First-principles data

Compound	Space group	System	Functional	Remark	m$_e$* [m₀]	experimental value
Sc2LuAlO6	R3	-	DFT-PBE	doubtful	2.79	-
AgGaSeS	I2$_1$2$_1$2$_1$	-2% equibiaxial strain in (001)	DFT (r2SCAN)	-	0.14	-
WMo$_3$S$_6$Se$_2$	Cm	pressurized to 6 GPa	GFN1-xTB (tight binding)	doubtful	0.97	-
ordered LiCl$_{0.5}$I$_{0.5}$	Amm2	-	rev-vdW-DF2	-	0.42	-
ordered Mg$_{0.5}$Zn$_{0.5}$O	R-3m	-	DFT (LDA)	-	0.26	-
sodium cobalt tin oxide Na$_2$CoSnO$_4$	C2/m	-	DFT-PBE	doubtful	0.89	-
rock-salt AgCl	Fm-3m	+0.5% biaxial strain in the (001) plane	DFT (LDA)	-	0.25	unstrained AgCl (Fm-3m): electron mass 0.302 m_e
calcium scandium gallium carbide CaScGaC$_2$	P-4m2	-	DFT-PBEsol	-	1.15	-
strontium yttrium tantalate	Amm2	at the lattice parameters of Sr$_2$ScTaO$_6$	DFT-PBE	doubtful	0.53	-
rubidium silver iodide Rb$_2$AgI$_3$	P-3m1	at the lattice parameters of K$_2$AgI$_3$	DFT-PBEsol	-	0.28	-
lithium tin tungsten oxide Li$_2$SnWO$_6$	R3	-	vdW-DF-cx	-	0.73	-
ordered Li$_{0.25}$Na$_{1.75}$O	C2/m	-	PBE+D4	-	0.33	-
Mg$_2$Pb$_3$S$_4$Se	Imm2	-	DFT-PBEsol	-	0.26	-
sodium lithium selenide NaLiSe	F-43m	(001) in-plane biaxial strain of -2.25%, no out-of-plane cell relaxation	GLLB-SC	-	0.31	-
demicheleite-(Br) (bismuth sulfide bromide)	Pnma	-	DFT (LDA)	-	0.36	-
arsenic(III) selenide	-	ultrathin sheet	DFT-PBE	-	0.92	-
orthorhombic tridymite (SiO2)	C2221	+1.5% uniaxial strain along [010]	DFT-PBEsol	-	0.56	SiO2 (amorphous): electron mass 0.5 m_e (film, tunnelling effective mass, thermally grown thin oxide, Fowler-Nordheim tunnelling)
ordered W$_{0.25}$Mo$_{0.75}$S$_2$	P-6m2	-1% equibiaxial strain in (0001)	DFT-PBE	-	0.54	-
tantalum niobium vanadium oxide TaNbV$_2$O$_{10}$	Pm	uniaxial strain ∥ [010]: -1%	DFT-PBE	-	2.18	-
SnGe$_2$SiO$_8$	C2/m	-1.5% equibiaxial strain in (001)	r2SCAN+D3(BJ)	-	0.31	-
GeSi$_2$N$_4$	Cc	-1% equibiaxial strain in (001)	PBEsol+D3(BJ)	-	0.83	-
cadmium metastannate	Cm	+1% equibiaxial strain in (100)	DFT-PBE	-	0.10	-
ordered Ge$_{1.5}$Si$_{1.5}$N$_4$	P-6	+1.6% equibiaxial strain in (0001)	DFT-PBEsol	-	0.36	-
ordered AlP$_{0.5}$As$_{0.5}$	Cm	at the lattice parameters of Ga$_2$PAs	PBEsol+D3(BJ)	doubtful	0.32	-